First-principles data

a Pourbaix diagram (r²SCAN+U, with tabulated energies of ions and oxides) run on Li2MnSiO4 in Pmn21 finished: peak proportion of atoms other than oxygen and hydrogen passing into solution or the gas phase in the 1.23 to 1.8 V window at pH 0 = 100 %, PBR based on oxygen-containing solid products at the largest decomposition driving force (pH 0, 1.23 to 1.8 V) = 0.0, max. ΔG_pbx (pH 0, 1.23 to 1.8 V) = 0.59 eV/atom